compound & symmetry & theory & volume [Å³/atom] & observed \\
\hline
Ce2OS3 & Pn-3m, no. 224 & r²SCAN & 21.1 & - \\
AlBa2 & P-62m, no. 189 & GGA-PBEsol & 40.5 & - \\
GeIr2SiTi2 & P-6m2, no. 187 & PET-MAD-S 1.6 (machine-learned potential) & 14.8 & - \\
AlCaMgPt2 & I-4m2, no. 119 & PET-OMat-S (machine-learned potential) & 19.9 & - \\
Ag2SbF8 & C2/m & SevenNet-l3i5 (machine-learned potential) & 16.6 & - \\
In3Ga3As2Sb4 & C222 & r²SCAN & 23.9 & - \\
Ba2CaZn11 & Immm, no. 71 & SevenNet-0 (machine-learned potential) & 22.2 & - \\
RbScHgBr6 & P312 & GGA-PBEsol & 35.9 & - \\
LaY3Hf3ZrO14 & R-3m & r²SCAN & 13.3 & - \\
Nb4Ta5 & Fmmm, no. 69 & GGA-PBEsol & 17.6 & - \\
Hf3Ir6ScY2 & Immm, no. 71 & GGA-PBEsol & 17.6 & - \\
Al5As4Sb & C2/m, no. 12 & PET-OMat-S (machine-learned potential) & 19.8 & - \\
Ag6Mg7Rh2Sc & I4mm, no. 107 & LDA & 16.4 & - \\
Ge3Zr & Cmcm, no. 63 & r²SCAN & 18.3 & - \\
B2Pt & Pmmn, no. 59 & PET-OMAD-S (machine-learned potential) & 9.8 & - \\
hexagonal WC & P-6m2 & PET-OMat-S (machine-learned potential) & 10.6 & volume 10.38 Å³/atom (300 K, diffraction) \\
AsInTeZn & R3m, no. 160 & r²SCAN & 28.6 & - \\
Cl2HNa & C2/m, no. 12 & GGA-PBEsol & 23.0 & - \\
BiS2Sc & C2/c, no. 15 & r²SCAN & 24.7 & - \\
Sr2ZnNAs & P21/m & HSE & 22.8 & - \\
Ga4Y5 & C2/m, no. 12 & r²SCAN+D3(BJ)-ATM & 24.5 & - \\
CoPt3Se6 & R-3, no. 148 & OFR2 & 19.8 & - \\
Si4TaW & P4/mmm, no. 123 & GGA-PBEsol & 13.8 & - \\
HfZr3Fe4Cu2 & P1 & GGA-PBEsol & 15.0 & - \\
CaNi4Sb2 & P4_2/mnm, no. 136 & PET-OMat-S (machine-learned potential) & 16.6 & - \\
Pd2Ta & Fmmm, no. 69 & PET-OMAD-S (machine-learned potential) & 15.5 & Pd2Ta (Immm): volume 15.36 Å³/atom (diffraction) \\
AlGa3P2Sb2 & R3m, no. 160 & GGA-PBEsol & 24.3 & - \\
NNbO2Sr & I4cm, no. 108 & MS-B86bl & 13.9 & - \\
OSe3Zn2 & Pn-3m, no. 224 & r²SCAN & 18.3 & - \\
AlIn3N4 & Amm2 & r²SCAN & 14.8 & - \\
Co2IrMn3Si6 & C2/m, no. 12 & MACE-MPA-0 (machine-learned potential) & 10.9 & - \\
Ca2MgO3 & P-3m1, no. 164 & r²SCAN+D3(BJ) & 12.1 & - \\